Computed values

## CaCu4P2 [R-3m], +1% biaxial strain in the (0001) plane, other dimensions held
HSE06 results
remark: without LO-TO splitting
top zone-centre optical mode: 287 1/cm

## Lu6TeO12 [R-3]
mBEEF results
remark: doubtful: it includes the strain energy of another functional's geometry
E_f: -3.4 eV per atom

## Sc2GeS [P6_3/mmc]
MACE-MPA-0 (machine-learned potential) results
average volume per atom: 20 Å³ per atom

## Cs2SrI3Cl [Immm]
LDA results
remark: doubtful: it includes the strain energy of another functional's geometry
E_f: -2.0 eV per atom

## wurtzite indium monophosphide [P6_3mc], +1.5% uniaxial deformation along [1-100], cell otherwise fixed
HSE06 results
calculated E_gap: 1.4 eV
lab value: InP (P63mc): band gap 1.42 eV (nanostructure, 300 K, photoluminescence)

## TiZrC [R-3m]
SG4 results
mean density of states in a window of roughly ±0.2 eV centred on E_F: 0.547 states/eV per atom

## PbZn4SSe4 [I-4m2]
r2SCAN+rVV10 results
calculated E_g^dir: 1.772 eV

## ZrVW4 [F-43m], with the lattice vectors of ZrNbW4
HSE06 results
calculated E_gap: 0.0 eV

## Mg2Ti2Pd [I4/mmm]
PBEsol results
E_f: -0.1 eV per atom

## Zr5Co [P4/mmm], [100]–[001] shear strain: +1.5%
PET-OMat-S (machine-learned potential) results
elastic strain energy: 0.452 meV per atom
shear stress: 0.465 GPa

## YNiB2 [Amm2]
LDA results
softest optical mode frequency at q = 0 (negative if unstable): 148.7 1/cm

## NaLiLaScTe4 [P2/m]
r2SCAN+rVV10 results
remark: doubtful
m_e*: 0.54 m_0

## CsAcTeSe [R3m], +1% uniaxial strain parallel to [11-20]
PBEsol results
average volume per atom: 41 Å³ per atom

## Y3Cd2Ag [P4/mmm]
MS-PBEl results
E_f: -0.4 eV per atom

## BeCdSeTe [Pmm2], (100) biaxial strain, ε = +0.5%
optPBE-vdW results
average volume per atom: 26 Å³ per atom

## In4GaAlP2As4 [P1]
SCAN+rVV10 results
average volume per atom: 25 Å³ per atom

## BaAs2O4 [R-3m]
HSE06+D3 results
calculated E_g^dir: 3.897 eV

## Pb5SnS5Te [P3m1], (11-20) biaxial strain, ε = -1%
HSE06 results
calculated E_gap: 0.2 eV

## PrRhSi [P4/nmm]
MS-B86bl results
remark: 4f moments left out
mean density of states in a window of roughly ±0.2 eV centred on E_F: 0.632 states/eV per atom
spin polarization P close to the Fermi level: 46.03 %
maximum spin magnetic moment on a single atom: 0.067 μB

## TaRu3 [P6_3/mmc]
r2SCAN results
ρ_calc: 13.84 g/cm³
mean nearest-neighbor separation: 2.701 Å
cell parameter a: 5.554 Å
length of lattice vector c: 4.351 Å
avg. NN distance at the Ta site (12 neighbors): 2.740 Å

## MnOsAl [P4/nmm], +1% uniaxial strain parallel to [100]
PET-OMat-S (machine-learned potential) results
remark: without LO-TO splitting
top zone-centre optical mode: 361 1/cm

## hcp Al [P63/mmc]
HSE06 results
softest optical mode frequency at q = 0 (negative if unstable): 142.6 1/cm

## ScZn4Al [F-43m]
SevenNet-0 (machine-learned potential) results
E_f: -0.2 eV per atom

## Sr2MnO3 [Immm]
PET-OMat-S (machine-learned potential) results
average volume per atom: 15 Å³ per atom